Computed values

Task: estimate the DFT-r2SCAN result for tetragonal Ag3VO4 (I-42d, #122).
Answer: computed VBM–CBM gap 0.99 eV

Task: estimate the r2SCAN+D4 result for monoclinic SiH3F3·H2O (P21, #4).
Answer: density 1.70 g/cm^3

Q: What does DFT-r2SCAN give for Fe3Ge2As (P6/mmm)?
A: The maximum local magnetic moment is 2.49 μB, the net magnetization is 0.00 T, the absolute spin polarisation at the Fermi level is 0.0 % and the E(lowest non-FM order) − E(FM) is -31 meV per magnetic atom.

Task: estimate the HISS result for tetragonal CuBS2 (I-42d, #122).
Answer: band gap calculated with HISS 3.24 eV and computed excess of the smallest direct bandgap over the fundamental bandgap at the HISS level 0.00 eV
Measurements on it find an optical gap of 3.61 eV (at an unstated temperature, by diffuse reflectance, on a powder).

Q: What does r2SCAN+rVV10 give for orthorhombic Ba2LaGaTe5 (Cmc21, #36)?
A: The density is 5.64 g/cm^3, the energy relative to the most stable decomposition products is 13 meV per atom and the atomization energy per atom is 4.27 eV per atom.

Task: estimate the r2SCAN+U result for hexagonal BaFe2O4 (P-62c, #190).
Answer: net spin moment 0.00 Bohr magnetons per atom

Task: estimate the LDA against the same mixture result for trigonal ZnBe5N4 (P3m1, #156) (compare: mixture).
Answer: LDA decomposition energy (compound minus competing-phase mixture) 57 meV per atom

Q: What does DFT-r2SCAN give for tetragonal Li4Pd2PbGe (I-42d, #122)?
A: The net spin moment is 0.00 Bohr magnetons per atom.

Q: What does r2SCAN+U give for cubic Mn3VO6 (Ia-3, #206)?
A: The maximum local magnetic moment is 3.50 μB, the net magnetization is 1.54 T, the absolute spin polarisation at the Fermi level is 100 % and the E(lowest non-FM order) − E(FM) is 9.1 meV per magnetic atom.

Task: estimate the r2SCAN+rVV10 result for monoclinic Cs3FeS3 (C2/m, #12).
Answer: net spin moment 0.00 Bohr magnetons per atom

Q: What does HSE06+D3 give for tetragonal Bi2O2Se (I4/mmm, #139)?
A: The net spin moment is 0.00 Bohr magnetons per atom.

Task: estimate the DFT-HSE06 result for β-CdC2O4.
Answer: computed minimum vertical gap between the valence and conduction bands 5.21 eV

Task: estimate the DFT-PBE result for orthorhombic ThVB4 (Cmmm, #65).
Answer: maximum local magnetic moment 0.17 μB, net magnetization 0.00 T, absolute spin polarisation at the Fermi level 0.0 % and E(lowest non-FM order) − E(FM) 0.0 meV per magnetic atom

Q: What does DFT-PBE give for cubic MnF2 (Fd-3m, #227)?
A: The computed minimum vertical gap between the valence and conduction bands is 2.91 eV.
Measurements on MnF2 (rutile, P42/mnm) find a band gap of 9.0 eV.

Q: What does RPBE against the same mixture give for hexagonal CoH3TeO6 (P63, #173) (compare: mixture)?
A: The E_RPBE(compound) − E_RPBE(competing-phase mixture) is 20 meV per atom.

Task: estimate the r2SCANh result for monoclinic BaTeO3 (P21/m, #11).
Answer: volume 18.7 Å3/atom
In experiments on it, the volume is 18.76 Å³/atom (diffraction).

Task: estimate the DFT-HSE06 result for rhombohedral KCdCl3 (R-3m, #166).
Answer: computed minimum vertical gap between the valence and conduction bands 4.81 eV

Q: What does DFT-r2SCAN give for tetragonal LaOs2Al2B (P4/mmm, #123)?
A: The volume is 16.9 Å3/atom.

Task: estimate the PBE0 result for rhombohedral InF3 (R-3c, #167).
Answer: computed VBM–CBM gap 7.08 eV
Experiment gives InF3 (R-3c) a band gap of 8.2 eV.

Q: What does DFT-r2SCAN give for orthorhombic Tl2SrTe4 (Cccm, #66)?
A: The volume is 37.3 Å3/atom.

Task: estimate the DFT-PBE result for cubic Zr6VSiC2 (Fm-3m, #225).
Answer: volume 18.3 Å3/atom

Task: estimate the DFT-HSE06 result for rhombohedral CsCa(NO2)3 (R3, #146).
Answer: formation energy per atom -1.01 eV per atom

Q: What does DFT-r2SCAN give for LaAl2 (P6/mmm)?
A: The density is 4.15 g/cm^3, the atomization energy per atom is 4.22 eV per atom and the N(E_F) is 0.52 per eV per atom.
When LaAl2 (Fd-3m) is measured, the density is 4.74 g/cm³ (X-ray density).

Task: estimate the DD-RSH-CAM with spin-orbit coupling result for cubic CaLu2O4 (Fd-3m, #227).
Answer: computed VBM–CBM gap 7.04 eV